compound & symmetry & functional & remark & formation energy [eV per atom] & measured \\
\hline
IrNi3Ge4 & P21/m & MACE-MPA-0 (machine-learned potential) & - & -0.31 & - \\
HfWTi2Si4 & Pm, #6 & AM05 & doubtful: it includes the strain energy of another functional's geometry & -0.67 & - \\
InGa2AsSb2 & Cm, #8 & PBEsol & - & -0.12 & - \\
V3NbC3Si & Immm & r2SCAN & - & -0.08 & - \\
Hg2AsCl & R3m, #160 & LDA & - & -0.21 & - \\
Tl2MnCoBr6 & P-3m1, #164 & PBE & - & -0.74 & - \\
ReCu2Cl6 & R-3, #148 & r2SCAN+rVV10 & not the ground state & -0.79 & - \\
B2 YZn & - & r2SCAN & - & -0.41 & formation enthalpy -89.79 kJ/mol (powder, 298 K, zinc vapour pressure by dew point) \\